Computed values

LiScTiB6 in P6mm was studied in r2SCAN, where its Allen–Dynes logarithmic average frequency equals 50.5 meV, its London magnetic penetration depth of the defect-free crystal from r2SCAN equals 57 nm, its ξ0 (clean limit, r2SCAN) equals 110 nm, its superconducting gap variation over the Fermi surface (r2SCAN) equals 269 % and its λep⟨(ħω)²⟩ with the r²SCAN functional equals 1874 meV².

Ag4Ni2(TeO6)(TeO3) in Cm was studied in r2SCAN+U, where its calculated E_gap equals 1.89 eV.

Within r2SCAN+rVV10, GeSi5 in Pmma is found to have a mass density of 2.88 g/cm^3, an E_hull (compound itself excluded from the hull) of 5 meV per atom and a cohesive energy of 4.69 eV atom⁻¹.

Within r2SCAN, the (311) face of Rh2Sb in Fm-3m is found to have a γ_surf of 1.56 J m⁻².

TlAl3Te5 in P2_1 was studied in r2SCAN, where its lattice contribution to the thermal conductivity at room temperature, maximized over direction (Boltzmann equation, r2SCAN functional) equals 0.49 W/(m·K).

Within G0W0 with spin-orbit coupling, 1T-HfS2 in P-3m1 is found to have a calculated E_gap of 2.21 eV. When it is measured, the band gap is 1.7 eV.

PbSnGe2Te4 in R3m (temperature: 600, bands: hse06, carriers: holes, doping: 19) was studied in AMSET without the carriers' screening of phonons (r2SCAN's bands fitted to HSE06's, with spin-orbit coupling), where its 1/τ_POP (holes, pure crystal, 600 K) equals 73.1 per ps and its Seebeck coefficient calculated with AMSET at 600 K and a hole concentration of 10¹⁹ cm⁻³ equals 354 μV/K.

NaSc3S4 in P6_3mc was studied in r2SCAN+rVV10, where its modulus of elasticity in shear equals 50 GPa and its elastic modulus (E) equals 122 GPa.

Within r2SCAN+U, beta-NaFeO2 is found to have a highest magnetic moment on any atom of 3.70 Bohr magnetons, a magnetisation μ0M of 0.00 T and a min(E_non-FM) − EFM of -282 meV per magnetic atom. In experiments on NaFeO2 (Pna21), the ordered moment is 4.2 μB (β, for Fe, 290 K). In experiments on NaFeO2 (R-3m), the saturation moment per atom is 1.25 μB (in a saturating field, pulsed-field magnetization to 25 T).

Within r2SCAN, the (111) surface of baddeleyite-type TiO2 in P21/c (remark: perhaps lowered by a distortion) is found to have a γ_surf of 1.05 J m⁻². In experiments on TiO2 (rutile, P42/mnm), the mean surface energy is 2.2 J/m² (anhydrous surface).

LuBi3O6 in R-3 was studied in HSE06, where its calculated E_gap equals 3.45 eV.

Ti2Nb2O9 in Pmmn was studied in r2SCAN, where its mean atomic volume equals 14.2 A^3/atom.

Within HSE06, Y3BiAl2O9 in P2_1/c is found to have a calculated E_gap of 4.37 eV.

ordered Hf0.5Zr0.5Fe2 in F-43m was studied in r2SCAN, Reuss's bound at 300 K, where its bulk modulus (Reuss bound) at room temperature calculated with r²SCAN equals 140.8 GPa.

YMg5Al9C10 in P1 was studied in HSE06, where its mean atomic volume equals 11.8 A^3/atom.

Within r2SCAN, Pr4W8Si8C3 in P4/mmm is found to have a mass density of 9.87 g/cm^3, an E_hull (compound itself excluded from the hull) of 31 meV per atom and a total DOS at the Fermi energy of 0.31 per eV per atom.

HgGeF6 in P-1 was studied in DD-r2SCANH with spin-orbit coupling, where its calculated E_gap equals 6.98 eV.

Within HSE06, ordered InAs0.5P0.5 in I-42d is found to have a mean atomic volume of 27.1 A^3/atom.

Li3AgTa2Nb2O12 in Pn-3 was studied in HSE06, where its calculated E_gap equals 3.66 eV.

Within r2SCAN, TaMo2 in P-3m1 is found to have a mass density of 12.65 g/cm^3, an E_hull (compound itself excluded from the hull) of 66 meV per atom, a cohesive energy of 6.52 eV atom⁻¹ and a total DOS at the Fermi energy of 0.47 per eV per atom.

BaGaN in P4/nmm was studied in r2SCAN, where its polarization contrast in reflectance at 633 nm equals 6 points, its average interband ε2 from 800 to 2500 nm equals 9.2, its ⟨σ_abs⟩/V over the 700–1350 nm band for a small sphere in H₂O equals 10.3 μm² per μm³ and its ⟨σ_abs⟩/V over the 400–700 nm band for a small sphere in H₂O equals 18.9 μm² per μm³.

Ir3Si2 in R-3c was studied in r2SCAN, where its modulus of elasticity in shear equals 93 GPa and its elastic modulus (E) equals 246 GPa.

Within r2SCANh, CdAu2SiS4 in I-42d is found to have an E_f of -0.47 eV atom⁻¹.

KAgTa2O6 in R32 was studied in TASK, where its calculated energy difference ΔEg between the smallest direct and fundamental band gaps in TASK equals 0.02 eV.

Within Boltzmann equation in r2SCAN+U+rVV10, Sr2CoO2I2 in I4/mmm (temperature: 300) is found to have a frequency-normalised mean phonon broadening at room temperature in r2SCAN+U with van der Waals interactions of 3.3 % and a proportion of κ_lat due to intermode phonon tunnelling at room temperature (Boltzmann transport, r²SCAN+U) of 4.23 %.

Within r2SCAN+rVV10, the (101) face of AgInGeSe4 in I-4 is found to have a γ_surf of 0.54 J m⁻².

RbBi(CO3)2 in P2_1 was studied in HSE06, where its calculated E_gap equals 5.53 eV.

Within PBE0, LaZrTaO6 in P312 is found to have a calculated E_gap of 6.71 eV.

ZrWRe2N6 in Amm2 (temperature: 300) was studied in Boltzmann equation in r2SCAN (remark: without scattering by electrons), where its lattice thermal conductivity (κxx + κyy + κzz)/3 at room temperature in r2SCAN equals 55.5 W/(m·K), its smallest principal value of the lattice thermal conductivity tensor at room temperature from the Boltzmann transport equation with r²SCAN equals 23.50 W/(m·K) and its lattice thermal conductivity anisotropy ratio κ_max/κ_min at room temperature (BTE, r2SCAN) equals 3.06.

Within r2SCAN with independent particles and HSE06's gap, at long wavelengths, ordered WTe0.5Se1.5 in P-6m2 is found to have a zero-frequency birefringence at the independent-particle level of 0.681 and a static refractive index in the independent-particle approximation of 3.38.

LaWN3 in R3c was studied in r2SCANh, of the electrons alone, at long wavelengths, where its birefringence Δn equals 0.412 and its refractive index equals 3.218.

The (100) face of AgO in P4_2/mmc was studied in r2SCAN, where its WF equals 5.80 eV.